Ir$_{2}$AuZn$_{4}$ (space group Cmmm) by SevenNet-l3i5 (machine-learned potential) => V/N 16.0 Å3/atom
KMg$_{4}$Bi$_{3}$ (space group R$\bar{3}$m) by r2SCAN => V/N 32.2 Å3/atom
HfMoGe (space group Pnma), +4.5% biaxial strain in the (100) plane by HISS => V/N 17.8 Å3/atom
V$_{3}$Co$_{2}$Ir (space group C2/m) by MACE-MPA-0 (machine-learned potential) => V/N 12.5 Å3/atom
rubidium dibromoiodide (RbIBr$_{2}$) (space group R$\bar{3}$m) by r2SCAN => V/N 38.3 Å3/atom
BaMgAl$_{3}$ (space group F222) by HSE06 => V/N 25.1 Å3/atom
Nb$_{6}$MoSn (space group Pm$\bar{3}$) by optB88-vdW => V/N 18.4 Å3/atom
Ca$_{2}$TiSnO$_{6}$ (space group Fm$\bar{3}$m) by PBEsol => V/N 12.2 Å3/atom
VNiIrPt (space group Pmmm) by MS-B86bl => V/N 13.1 Å3/atom
MgScGe$_{2}$ (space group P4/mmm) by HSE06 => V/N 18.5 Å3/atom
InAl$_{2}$N$_{3}$ (space group P3m1) by SCAN0 => V/N 11.8 Å3/atom
Ba$_{2}$CrNbO$_{6}$ (space group Fm$\bar{3}$m) by MACE-MPA-0 (machine-learned potential) (remark: not the ground state) => V/N 13.7 Å3/atom
MgCd2Zn3Se6 (space group Cm) by MACE-MPA-0+D3(BJ) (machine-learned potential) => V/N 25.3 Å3/atom
Pb$_{3}$CdSe$_{4}$ (space group C2/m), -2.25% biaxial strain in the (010) plane by GFN1-xTB (tight binding) => V/N 25.0 Å3/atom
MgZr$_{2}$Rh (space group P4mm), at 4.5 GPa by MACE-MPA-0 (machine-learned potential) => V/N 18.7 Å3/atom
TiVC$_{2}$ (space group R$\bar{3}$m) by HSE06 => V/N 9.3 Å3/atom
Zr$_{2}$AuAg (space group P4/mmm) by r2SCAN => V/N 19.7 Å3/atom
InAl4P4As (space group R3m) by r2SCAN => V/N 22.0 Å3/atom
LaCoP (space group I4$_{1}$md), -0.8% biaxial strain in the (001) plane by HSE06 => V/N 18.4 Å3/atom
NbRh$_{3}$ (space group Pm$\bar{3}$m), -2% biaxial strain in the (111) plane by PET-OMat-S (machine-learned potential) => V/N 14.4 Å3/atom; vs experimental value: unstrained NbRh3 (Pm-3m): volume 14.34 Å³/atom (diffraction)
CaFeMnGe$_{2}$ (space group I$\bar{4}$m2) by LDA => V/N 15.8 Å3/atom
GaAl$_{3}$BP$_{5}$ (space group R3m), +1% biaxial strain in the (0001) plane by r2SCAN => V/N 19.1 Å3/atom
Ba$_{3}$Lu$_{2}$O$_{7}$ (space group I4/mmm), -1% biaxial strain in the (110) plane by HSE06 => V/N 16.7 Å3/atom
Ba$_{2}$Cu$_{3}$AgO$_{4}$ (space group C2/m), +2% uniaxial strain along [010] by r2SCAN => V/N 17.2 Å3/atom